{"compound": "Li4SbO5", "space_group": "P-1, no. 2", "method": "a learned potential, on a structure that the potential relaxed and DFT didn't", "equilibrium volume V0 from ML force field relaxation only (no DFT relaxation) [Å^3/atom]": 9.32, "MLFF formation energy E_form of the MLFF-optimised structure without DFT re-optimisation [eV per atom]": -1.974, "machine-learned force field energy above the hull of competing phases (MLFF-optimised geometry, not optimised by DFT) [meV/atom]": 57}
{"compound": "SrCrO4", "space_group": "P6222", "method": "PBEsol, Reuss's bound at 300 K", "Reuss lower bound on the bulk modulus at room temperature from GGA-PBEsol [GPa]": 48}
{"compound": "CsAlGe2S6", "space_group": "P1, no. 1", "method": "DFT-PBE", "volume per atom [Å^3/atom]": 26.8}
{"compound": "Ta3Ni5", "space_group": "P4/mmm, no. 123", "method": "DFT-PBE", "ρ_calc [g/cm^3]": 12.75, "decomposition energy ΔEd (compound minus competing phases) [meV/atom]": 64, "cohesive energy Ec [eV per atom]": 6.29, "electronic density of states at the Fermi level N(EF) [per eV per atom]": 0.90}
{"compound": "pyrochlore lutetium stannate", "method": "an optimally tuned hybrid (PBE-based, with a spin-orbit correction)", "calculated energy difference ΔEg between the smallest direct and fundamental band gaps using the optimally tuned (OT) hybrid [eV]": 0.00}
{"compound": "Th2CuGa6", "space_group": "Fm-3m, no. 225", "method": "DFT-r2SCAN", "volume per atom [Å^3/atom]": 19.6}
{"compound": "Ni4CdBi", "space_group": "F-43m, no. 216", "method": "DFT-r2SCAN", "net magnetization [Bohr magnetons per atom]": 0.00}
{"compound": "beta-iron selenide", "space_group": "P4/nmm, no. 129", "method": "r²SCAN+rVV10", "volume per atom [Å^3/atom]": 21.0, "lab value": "volume = 19.65 Å³/atom (293 K, diffraction)"}
{"compound": "Cs2Mg4GeSb2", "space_group": "I4/mmm, no. 139", "method": "DFT-r2SCAN", "net magnetization [Bohr magnetons per atom]": 0.00}
{"compound": "Cu2IO6", "space_group": "C2, no. 5", "method": "r²SCAN+rVV10", "volume per atom [Å^3/atom]": 10.6}
{"compound": "ScCrF5", "space_group": "C2/c, no. 15", "method": "r²SCAN+U+rVV10", "ρ_calc [g/cm^3]": 3.23, "decomposition energy ΔEd (compound minus competing phases) [meV/atom]": 36}
{"compound": "spinel cobalt ferrite", "method": "DFT-PBE", "largest atom-resolved magnetic moment [Bohr magnetons]": 3.27, "μ_0M_s [T]": 0.80, "unsigned degree of spin polarisation at EF [%]": 4, "energy gain of the FM state over the most stable alternative spin configuration [meV per magnetic atom]": -56, "lab value": "saturation magnetisation = 0.503 T (spinel, 293 K)"}
{"compound": "BiBeI4", "space_group": "P422, no. 89", "method": "r²SCAN+rVV10", "net magnetization [Bohr magnetons per atom]": 0.00}
{"compound": "RbPaF6", "space_group": "Cmme, no. 67", "method": "r²SCAN+rVV10", "ΔEf [eV per atom]": -3.91}
{"compound": "NiTeF6", "space_group": "R-3", "method": "r²SCAN+U", "net magnetization [Bohr magnetons per atom]": 0.00}
{"compound": "BaCaIrH5", "space_group": "P4/nmm, no. 129", "method": "evGW0", "calculated Eg [eV]": 1.07}
{"compound": "ScReZn", "space_group": "Cmcm, no. 63", "method": "DFT-r2SCAN", "ρ_calc [g/cm^3]": 9.85, "decomposition energy ΔEd (compound minus competing phases) [meV/atom]": 101, "cohesive energy Ec [eV per atom]": 4.64, "electronic density of states at the Fermi level N(EF) [per eV per atom]": 0.55}
{"compound": "LaCoGe", "space_group": "P4/nmm, no. 129", "method": "DFT-r2SCAN", "ρ_calc [g/cm^3]": 7.08, "decomposition energy ΔEd (compound minus competing phases) [meV/atom]": 37, "cohesive energy Ec [eV per atom]": 4.78, "electronic density of states at the Fermi level N(EF) [per eV per atom]": 0.43}
{"compound": "MnOs2B2", "space_group": "P4/mbm", "method": "DFT-r2SCAN", "net magnetization [Bohr magnetons per atom]": 0.00}
{"compound": "Cs2AgTcBr6", "space_group": "Fm-3m", "method": "DFT-r2SCAN", "net magnetization [Bohr magnetons per atom]": 0.40}
{"compound": "AgSnTe2", "space_group": "R-3m, no. 166", "method": "DFT-r2SCAN", "centroid of the occupied silver d states [eV]": -4.23}
{"compound": "potassium dithioferrate", "space_group": "C2/c, no. 15", "method": "DFT-HSE06", "ΔEf [eV per atom]": -1.03}
{"compound": "KDyS2", "space_group": "R-3m, no. 166", "method": "r²SCAN+rVV10", "volume per atom [Å^3/atom]": 25.4, "lab value": "volume = 25.68 Å³/atom (294 K, diffraction)"}
{"compound": "LaZrF7", "space_group": "Pmmn", "method": "r²SCAN+rVV10", "ρ_calc [g/cm^3]": 4.74, "cohesive energy Ec [eV per atom]": 6.02}
{"compound": "Th3P4-type Ti3N4", "space_group": "I-43d", "method": "DFT-r2SCAN", "ΔEf [eV per atom]": -1.48}
{"compound": "La2Zn8Al9", "space_group": "R-3m", "method": "DFT-r2SCAN", "net magnetization [Bohr magnetons per atom]": 0.00}
{"compound": "Cs2Tl3Zn2F9", "space_group": "I4/mmm, no. 139", "method": "r²SCAN+rVV10", "ΔEf [eV per atom]": -2.45}
{"compound": "Fe2CoSi2", "space_group": "C2/m, no. 12", "method": "DFT-r2SCAN", "ρ_calc [g/cm^3]": 7.20, "cohesive energy Ec [eV per atom]": 4.96, "electronic density of states at the Fermi level N(EF) [per eV per atom]": 0.321}
{"compound": "TaOs", "space_group": "P4/nmm", "method": "DFT-PBE", "net magnetization [Bohr magnetons per atom]": 0.00}
{"compound": "sodium tetratungstate", "space_group": "I4/mmm, no. 139", "method": "r²SCAN+U", "ρ_calc [g/cm^3]": 6.93, "decomposition energy ΔEd (compound minus competing phases) [meV/atom]": 56}
{"compound": "Cs2CaH4", "space_group": "I4/mmm, no. 139", "method": "PBE0", "Eg^PBE0 [eV]": 4.79}
{"compound": "CrB2O6", "space_group": "I4_1, no. 80", "method": "DFT-r2SCAN", "net magnetization [Bohr magnetons per atom]": 0.00}